Calculated properties

Calculations on B_C in Zr3V3C (No. 227) (1 in 4) with PBEsol yield a ΔE_sub of 1.15 eV.

With evGW0@r2SCAN, we obtain for KRhSe2 (No. 164) a calculated minimum direct band gap of 1.776 eV.

Calculations on Na_Sr in SrY2O4 (strontium yttrate) (No. 63) (1 in 4) with HSE06 yield a calculated max. energy gap near EF of 4.339 eV, a calculated gap between the highest occupied and lowest unoccupied levels of 0.000 eV, a total spin moment ms of the cell of 1 Bohr magnetons and a maximum site-projected spin moment of 0.189 Bohr magnetons. In the lab, undoped SrY2O4 (Pnma) shows a band gap of 6.1 eV (vacuum-ultraviolet reflectance).

Calculations on the (100) surface of BeZn4S5 (No. 119) (5.6 Å film) with PBEsol+U (remark: doubtful: it includes the strain energy of another functional's geometry) yield a surface energy γ of 0.63 J/m².